How well do first-principles methods describe Eu4OCl6 (P63mc)?

Lattice constant a: calculated: PBE+U 9.556 Å | measured: 9.441 Å (X-ray diffraction); 9.446 Å (diffraction)
Lattice constant c: calculated: PBE+U 7.262 Å | measured: 7.156 Å (X-ray diffraction); 7.161 Å (diffraction)
Volume: calculated: r2SCAN+rVV10 24.27 Å³/atom; PBE+U 26.11 Å³/atom | measured: 25.15 Å³/atom (diffraction)